Simulation summary

formula  space group  case  functional  remark  result  measured
MgZn7S7Te  P1  neutral S vacancy (site 3 of 7), 32-atom cell, from the pure elements  HSE06  doubtful: it includes the strain energy of another functional's geometry  formation energy 3.68 eV  -
AgGaS<sub>2</sub> (silver gallium sulfide)  Pmn2<sub>1</sub>, No. 31  -  PET-OMat-S (machine-learned potential)  -  average volume per atom 22.5 Å^3/atom  AgGaS2 (I-42d): volume = 21.30 Å³/atom (diffraction)
Zr<sub>3</sub>Ta<sub>3</sub>Al<sub>2</sub>C<sub>4</sub> (zirconium tantalum aluminum carbide)  P3m1, No. 156  neutral antisite Al on the Zr sublattice (site 3 of 3), calculated in a cell of 36 atoms  PBEsol  -  density of states N(E) averaged over approximately E<sub>F</sub> ± 0.4 eV 0.318 states/eV per atom  -
CrAlF6  R-3  (11-20) surface, 5.0 Å film  PBEsol+SOC  doubtful: it includes the strain energy of another functional's geometry  surface energy 0.91 J/m2  -
Ca2Cu2Ga  C2/c  (010) surface, 5.6 Å film  r2SCAN  -  theoretical energy band gap 0.00 eV  -
Bi<sub>3</sub>S<sub>2</sub>Sc<sub>6</sub>Te  C2/m, No. 12  -  r²SCAN+SOC  doubtful: it includes the strain energy of another functional's geometry  ΔE<sub>mix</sub> vs. R-3m Sc<sub>2</sub>BiTe and R-3m Sc<sub>2</sub>BiS 23.71 meV/atom  -
Ga<sub>2</sub>In<sub>3</sub>PSb<sub>4</sub>  Imm2, No. 44  (100) surface plane, slab thickness = 4.4 Å  r2SCAN  -  conduction band minimum below the vacuum level 3.88 eV  -
chalcopyrite As<sub>2</sub>CdGe  -  Mg at the Ge position, doped with 10% magnesium  HSE06  -  theoretical largest energy gap near the Fermi level 0.322 eV; max. atomic spin moment m<sub>s</sub> 0.090 μB  undoped As2CdGe (I-42d): band gap = 0.53 eV
Al<sub>2</sub>O<sub>7</sub>Si<sub>2</sub>  P2<sub>1</sub>/c, No. 14  (010) surface plane, slab thickness = 9.3 Å  N12-SX  -  VBM depth below vacuum 8.97 eV  -
AgCuOTe  P4/nmm, No. 129  -  SG4  -  average volume per atom 18.4 Å^3/atom  -
NNbO<sub>2</sub>Sr  I4cm, No. 108  (100) surface plane, slab thickness = 11.1 Å  HSE06  -  surface energy 1.21 J/m2  -
intermetallic Ti<sub>2</sub>TaFe  P4/mmm, No. 123  (110) surface plane, slab thickness = 10.5 Å  r²SCAN+rVV10  -  electron work function 4.46 eV  -
intermetallic TiTa<sub>8</sub>  I4/mmm, No. 139  (110) surface plane, slab thickness = 13.9 Å  PBEsol  -  electron work function 4.88 eV  -
Co3Si  Pm-3m  (311) surface, 10.4 Å film  PBEsol  -  density of states N(E) averaged over approximately E<sub>F</sub> ± 0.2 eV 1.337 states/eV per atom; spin polarisation in the vicinity of the Fermi level -26.63 %; max. atomic spin moment m<sub>s</sub> 1.412 μB  -
HoOH  F-43m  -  MACE-MPA-0 (machine-learned potential)  -  bulk elastic modulus 139 GPa  -
CsAgCl<sub>3</sub> (cesium silver chloride)  I4/mmm, No. 139  neutral interstitial C atom, calculated in a cell of 40 atoms  r2SCAN  -  largest displacement of a host atom 1.032 Å  -
intermetallic RhSn<sub>2</sub>  I4/mcm, No. 140  Ir at the Rh position, 1-in-8 replacement  rev-vdW-DF2  -  density of states N(E) averaged over approximately E<sub>F</sub> ± 0.4 eV 0.384 states/eV per atom  -
TiTe<sub>5</sub> (titanium telluride)  Cmcm, No. 63  2D sheet, number of layers: 1  r2SCAN  doubtful: it includes the strain energy of another functional's geometry  formation energy -0.39 eV atom⁻¹  -
intermetallic TaPd<sub>2</sub>Cu  P4/mmm, No. 123  (110) surface plane, slab thickness = 6.0 Å  rev-vdW-DF2  -  electron work function 4.81 eV  -
Nb4WCr3N4  P4mm  -  rev-vdW-DF2  -  density of states N(E) averaged over approximately E<sub>F</sub> ± 0.4 eV 0.367 states/eV per atom  -
ScOsGe  P-62m  (10-10) surface, 12.0 Å film  HSE06  doubtful  electron work function 4.20 eV  -
LaCuO<sub>3</sub> (lanthanum copper oxide)  Ama2, No. 40  (010) surface plane, slab thickness = 12.7 Å  PBEsol  -  theoretical energy band gap 0.61 eV  -
LaRu<sub>4</sub>B<sub>4</sub> (lanthanum ruthenium boride)  P4<sub>2</sub>/n, No. 86  Ca at the La position, 1-in-4 replacement  r2SCAN  -  lattice parameter a 7.529 Å; c-axis length 3.997 Å; average distance from the impurity site to the 16 nearest atoms 3.055 Å; ΔV<sub>atom</sub>/V<sub>atom</sub> -0.671 %  -
LaSnSe (lanthanum tin selenide)  P4/nmm, No. 129  (100) surface plane, slab thickness = 16.7 Å  LDA (VWN)  doubtful: it includes the strain energy of another functional's geometry  surface energy 0.97 J/m2  -
intermetallic FeCo<sub>3</sub>Ni<sub>3</sub>  P6<sub>3</sub>/m, No. 176  (0001) surface plane, slab thickness = 10.0 Å  r2SCAN  -  max. atomic spin moment m<sub>s</sub> 3.149 μB  -
Ti2Cu3NiAl2  Pn-3m  -  PBEsol  -  average volume per atom 13.0 Å^3/atom  -
intermetallic LaY<sub>2</sub>Ga<sub>6</sub>  R-3m, No. 166  -  AM05  doubtful: it includes the strain energy of another functional's geometry  formation energy -0.70 eV atom⁻¹  -
intermetallic SrPt<sub>3</sub>Ga<sub>4</sub>  P4/mmm, No. 123  -  r2SCAN  -  density of states N(E) averaged over approximately E<sub>F</sub> ± 0.4 eV 0.402 states/eV per atom  -
CSiV<sub>3</sub>  Cmcm, No. 63  (110) surface plane, slab thickness = 8.6 Å  PET-MAD-S 1.6 (machine-learned potential)  -  surface energy 3.06 J/m2  -
AlO<sub>6</sub>Sb<sub>2</sub>Sc  R3m, No. 160  -  Hartree-Fock  -  ΔE<sub>mix</sub> vs. R3m SbAlO<sub>3</sub> and R3m SbScO<sub>3</sub> 27.90 meV/atom  -
La2SeS  P4/mmm  -  r2SCAN  -  density of states N(E) averaged over approximately E<sub>F</sub> ± 0.4 eV 0.528 states/eV per atom; frequency of the highest optical mode at Γ in the computed cell 226.6 1/cm; ΔE<sub>mix</sub> vs. Fm-3m LaS and Fm-3m LaSe 19.47 meV/atom  -
AsIn<sub>7</sub>PSb<sub>5</sub>  P1, No. 1  neutral vacant In site (site 2 of 7), calculated in a cell of 28 atoms  r2SCAN  -  theoretical gap between the highest occupied and lowest unoccupied levels 0.000 eV  -